Computed values

Task: estimate the r2SCAN+D4 result for beta-tellurium dioxide [Pbca].
Answer: slope of wavenumber versus pressure for the highest mode at the Brillouin zone centre 0.84 cm⁻¹ per GPa, Grüneisen constant of the highest-wavenumber vibration at the Brillouin zone centre 0.04, pressure coefficient of the highest-frequency Raman mode -0.78 cm⁻¹ per GPa, minimum Grüneisen parameter of zone-center modes above 50 cm⁻¹ -0.34, bulk modulus under hydrostatic pressure 32 GPa and ω_max(Γ) without LO-TO splitting 758 cm⁻¹
Experiment gives TeO2 (P41212) a highest zone-centre phonon of 786 cm⁻¹ (at 85 K, by Raman scattering, on a single crystal).

Q: What does r²SCAN give for Cr₄ScLuSi₄ [P4/mmm]?
A: The slope of wavenumber versus pressure for the highest mode at the Brillouin zone centre is 6.25 cm⁻¹ per GPa, the Grüneisen constant of the highest-wavenumber vibration at the Brillouin zone centre is 1.30, the pressure coefficient of the highest-frequency Raman mode is 6.25 cm⁻¹ per GPa, the minimum Grüneisen parameter of zone-center modes above 50 cm⁻¹ is 1.19, the bulk modulus under hydrostatic pressure is 103 GPa and the ω_max(Γ) without LO-TO splitting is 494 cm⁻¹.

Task: estimate the r²SCAN result for Fe₅Si₃ [I4/mcm].
Answer: slope of wavenumber versus pressure for the highest mode at the Brillouin zone centre 6.02 cm⁻¹ per GPa, Grüneisen constant of the highest-wavenumber vibration at the Brillouin zone centre 1.80, pressure coefficient of the highest-frequency Raman mode 3.98 cm⁻¹ per GPa, minimum Grüneisen parameter of zone-center modes above 50 cm⁻¹ 1.15 and bulk modulus under hydrostatic pressure 186 GPa

Task: estimate the r²SCAN result for Cr₂NbC₂ [P-3m1].
Answer: slope of wavenumber versus pressure for the highest mode at the Brillouin zone centre 4.04 cm⁻¹ per GPa, Grüneisen constant of the highest-wavenumber vibration at the Brillouin zone centre 1.04, pressure coefficient of the highest-frequency Raman mode 4.04 cm⁻¹ per GPa, minimum Grüneisen parameter of zone-center modes above 50 cm⁻¹ 0.07 and bulk modulus under hydrostatic pressure 168 GPa